First-principles data

* rhombohedral HgPb₃Se₅Sn in R3m: DFT (LDA) formation energy -0.51 eV atom⁻¹
* tetragonal Co₂GaNb₂P in I4̄2d: PBEsol+DMFT largest persistent d-electron local moment in the paramagnet 0.046 μB, largest instantaneous d-shell magnetic moment 1.710 μB
* trigonal Nb₃S₅Se₃Sn in P3m1, under 0.5 GPa: r2SCAN+rVV10 volume 21.2 A^3/atom
* cubic strontium hexafluorozirconate in Fm3̄m: PET-OMat-S (machine-learned potential) volume 22.2 A^3/atom
* hexagonal N₈Pb₃Si₃ in P6̄: WC volume 13.7 A^3/atom
* orthorhombic AlAs₂In₄Sb₃ in Imm2: LAK (remark: doubtful: it includes the strain energy of another functional's geometry) formation energy -0.33 eV atom⁻¹
* Ca3Zn3Hg in Imm2: DFT-r2SCAN computed Eg 0.00 eV
* cubic C₄H₆AuF₆N₂P in Pa3̄: SevenNet-l3i5+D3(BJ) (machine-learned potential) volume 11.9 A^3/atom [lab value: volume 11.80 Å³/atom (90 K, diffraction)]
* tetragonal MgPb₃S₂SeTe in I4mm, -0.8% [110] uniaxial strain: MS1 median optical excitation energy 3.007 eV
* tetragonal Bi₃FeLa₂Rh₄ in P4̄m2: HISS (remark: not the ground state) magnetization M 0.43 μ_B/atom
* triclinic C₈H₅ClN₄ in P1̄, (001)-plane biaxial strain: +1%: DFT-r2SCAN (remark: doubtful) average electron effective mass 3.60 m₀
* tetragonal CoNiSi in P4/nmm, lattice parameters set to RuCoSi values: DFT-PBEsol density of states within about 0.2 eV of the Fermi energy 1.116 states/eV per atom, spin polarization near the Fermi level -35.33 %, G_VRH 23.86 GPa, E_VRH 68.05 GPa, single-crystal elastic constant C11 198.8 GPa, single-crystal elastic constant C12 110.2 GPa
* Zr3Ru2Pt in P4/mmm: PBEsol+DMFT largest persistent d-electron local moment in the paramagnet 0.047 μB, largest instantaneous d-shell magnetic moment 1.485 μB, QP mass enhancement 1.041
* triclinic SeTeW in P1̄, P1̄ configuration: r2SCAN+D3(BJ) density ρ 9.039 g cm⁻³, average nearest-neighbour interatomic distance 2.610 Å, a 6.772 Å, unit-cell edge length b 6.971 Å, lattice constant c 7.589 Å
* monoclinic silicon dioxide in P2₁: DFT-HSE06 volume 15.6 A^3/atom [lab value: SiO2 (P3221): volume 12.55 Å³/atom (diffraction)]
* layered hexagonal MgMoN₂, (0001)-plane biaxial strain: -1.5%: CHGNet 0.3.0+D3(BJ) (machine-learned potential) volume 9.5 A^3/atom [lab value: unstrained MgMoN2 (P63/mmc): volume 9.68 Å³/atom (298 K, diffraction)]